{"compound": "Fe1 Mn3 Si4", "space_group": "R3, rhombohedral", "method": "r2SCAN meta-GGA", "cell volume per atom [Å³/atom]": 11.6}
{"compound": "Sn2 Te4 Zr1", "space_group": "Pbam, orthorhombic", "method": "r²SCAN+rVV10", "cell volume per atom [Å³/atom]": 34.1}
{"compound": "Au3 Rh3 Zn4", "space_group": "Pmma, orthorhombic", "method": "r2SCAN meta-GGA", "cell volume per atom [Å³/atom]": 14.7}
{"compound": "Co2 Pt1 Rh1", "space_group": "P4/mmm, tetragonal", "method": "r2SCAN meta-GGA", "cell volume per atom [Å³/atom]": 13.1}
{"compound": "Al1 Cd1 Cu1 S3", "space_group": "Cm, monoclinic", "method": "r²SCANh", "cell volume per atom [Å³/atom]": 20.4}
{"compound": "F6 Li1 Na1 Rb1 Tl1", "space_group": "P21, monoclinic", "method": "r2SCAN meta-GGA", "cell volume per atom [Å³/atom]": 14.2}
{"compound": "Ca1 N4 Y4", "space_group": "P2/m, monoclinic", "method": "r2SCAN meta-GGA", "cell volume per atom [Å³/atom]": 16.8}
{"compound": "La7YO12", "space_group": "P3m1", "method": "HSE06 hybrid DFT", "cell volume per atom [Å³/atom]": 16.0}
{"compound": "Al12 C12 Hf1 Zr2", "space_group": "P3m1, trigonal", "method": "r2SCAN meta-GGA", "cell volume per atom [Å³/atom]": 11.8}
{"compound": "Sb1 Sn4 Te2", "space_group": "R-3m, rhombohedral", "method": "r2SCAN meta-GGA", "cell volume per atom [Å³/atom]": 34.3}
{"compound": "Al3 Mg1 Na1 O12 Si2 Ti1", "space_group": "C2, monoclinic", "method": "r2SCAN meta-GGA", "cell volume per atom [Å³/atom]": 11.2}
{"compound": "strontium metatantalate (SrTa2O6)", "space_group": "Pnma, orthorhombic", "method": "r2SCAN meta-GGA", "cell volume per atom [Å³/atom]": 13.2, "experimental value": "volume 13.12 Å³/atom (diffraction)"}
{"compound": "Ca5 O15 Sb4", "space_group": "P-3c1, trigonal", "method": "HSE06 hybrid DFT", "cell volume per atom [Å³/atom]": 12.3}
{"compound": "moncheite (platinum ditelluride)", "method": "r²SCAN+rVV10", "cell volume per atom [Å³/atom]": 25.0, "experimental value": "volume 24.43 Å³/atom (diffraction)"}
{"compound": "Bi2 Ca6 S9", "space_group": "P-3m1, trigonal", "method": "r²SCAN+rVV10", "cell volume per atom [Å³/atom]": 24.0}
{"compound": "MnGa3", "space_group": "P42/mnm", "method": "r2SCAN meta-GGA", "cell volume per atom [Å³/atom]": 16.6}